Crystal & Symmetry & System & Functional & Remark & Result & measured \\
\hline
2H-MoTe2 & P63/mmc & - & SCAN & - & calculated minimum direct band gap 1.091 eV & smallest direct gap 1.06 eV (spectroscopic ellipsometry) \\
HfWS4 & C2/m, no. 12 & - & rev-vdW-DF2 & - & atomic volume 19 Å3/atom & - \\
ZrAu4 & I4/m & - & DFT-PBEsol & - & c33 203.4 GPa; c44 66.28 GPa; Voigt-Reuss-Hill Poisson ratio ν_VRH 0.382; longitudinal wave velocity of the polycrystalline aggregate 3.717 km/s; transverse wave speed c_T in a polycrystalline solid 1.624 km/s; Debye temperature from elastic constants 210.1 K & - \\
cubic double perovskite Ba2ZnWO6 & - & - & DFT-PBEsol & - & lattice parameter a 8.089 Å; crystallographic density D_x 7.779 g/cm³; average nearest-neighbor distance 2.135 Å & a = 8.122 Å (experimental value quoted from Iwakura et al.) \\
FeZn3O4 & Amm2, no. 38 & spins parallel & PBEsol+U & - & magnetic moment 0.5 Bohr magnetons per atom & - \\
Pb3Cd2Se2Te3 & R3m, no. 160 & - & rSCAN & doubtful: it includes the strain energy of another functional's geometry & E_form -0.5 eV per atom & - \\
Ti & Fm-3m & - & CHGNet 0.3.0 (machine-learned potential) & - & bulk modulus B_0 83 GPa & Ti (P63/mmc): bulk modulus 106.4 GPa (polycrystal, 293 K, resonant ultrasound spectroscopy) \\
shandite-type Ni3In2Se2 & - & -1% uniaxial strain along [1-100] & DFT (LDA) & - & electronic density of states near the Fermi level (within about 0.2 eV) 0.547 states/eV per atom & - \\
C6N12O16 & P21/c, no. 14 & at 2 GPa & DD-PBE0 & - & calculated band-gap energy 5.5 eV & - \\
Li2MgSn & F-43m, no. 216 & - & DFT (LDA) & - & calculated band-gap energy 0.0 eV & - \\
BaZn2O3 & Immm, no. 71 & - & DFT (r2SCAN) & - & conduction-band effective mass 0.32 m0 & - \\
Sr3Sc2TiO9 & P-3m1, no. 164 & - & DFT (r2SCAN) & - & atomic volume 13 Å3/atom & - \\
MoCd6 & Fm-3m, no. 225 & - & vdW-DF-cx & - & G_Hill 39.53 GPa; Hill Young's modulus E_H 102.7 GPa; c11 115.5 GPa; c12 70.36 GPa; c44 57.52 GPa; Voigt-Reuss-Hill Poisson ratio ν_VRH 0.299 & - \\
FeBi2F8 & C2/m, no. 12 & - & hybrid DFT (HSE06) & - & E_form -2.5 eV per atom & - \\
MgZnGa & P63/mmc, no. 194 & - & PET-OMat-S (machine-learned potential) & - & E_form -0.1 eV per atom & - \\
Sr3CaHg4O8 & Pm & - & DFT (r2SCAN) & - & mean distance between the mercury site and the 4 closest atoms 2.317 Å & - \\
ordered Cs0.5Rb1.5MnSb2 & Amm2, no. 38 & - & DFT (r2SCAN) & - & E_form -0.4 eV per atom & - \\
ε-Co & P4132, no. 213 & -4.5% biaxial strain in the (110) plane & hybrid DFT (HSE06) & - & electronic density of states near the Fermi level (within about 0.4 eV) 0.325 states/eV per atom; near-E_F spin polarization -42.90 %; largest on-site spin moment 2.041 μB & unstrained Co (P63/mmc): ordered moment 1.72 μB (for Co, 0 K, neutron diffraction) \\
Mo3B4 & Immm & on the lattice of Cr3B4 & DFT (r2SCAN) & - & average nearest-neighbor distance 1.898 Å; average Mo-site bond length (first coordination sphere) 2.206 Å & - \\
chalcopyrite MgGeP2 & - & +2% biaxial strain in the (001) plane & HSE12 & - & calculated minimum direct band gap 2.146 eV; median of the energy distribution of optical transitions 5.291 eV & unstrained MgGeP2 (sphalerite, F-43m): band gap 2.0 eV \\
Ca3CdNb2O9 & P-3m1, no. 164 & - & DFT (r2SCAN) & - & conduction-band effective mass 0.78 m0 & - \\
W3SiC & Cmcm, no. 63 & - & DFT-PBEsol & without LO-TO splitting & highest Γ-point phonon frequency 804 cm-1 & - \\
Ta3V2Ni & Cmmm, no. 65 & - & vdW-DF & - & calculated band-gap energy 0.0 eV & - \\
ScZnBi & I4/mmm, no. 139 & - & r²SCAN-L & - & atomic volume 23 Å3/atom & - \\